Calculated properties

Calculations on face-centered cubic platinum with DFT-PBEsol yield a density of 21.55 g/cm³, an avg. NN distance rNN of 2.770 Å, an a-axis length of 3.918 Å and a mean distance between the platinum site and the 12 closest atoms of 2.770 Å. In experiments on Pt (Fm-3m), the density is 21.4 g/cm³ (fcc, 293 K) and a = 3.924 Å (fcc). Calculations on Al3 As2 Sb1 in I-4m2, no. 119 (biaxially strained by +1% in the (001) plane) with DFT-PBE yield a V/N of 25.9 Å3/atom. With DFT (LDA), we obtain for calcium hydride bromide in P63/mmc, no. 194 (same cell size and shape as CaHI) a one-third of the trace of the high-frequency dielectric tensor of 4.050. With DFT-PBEsol, we obtain for ordered AuCl0.5Br0.5 in Amm2, no. 38 (remark: doubtful) a unit-cell edge length c of 11.65 Å.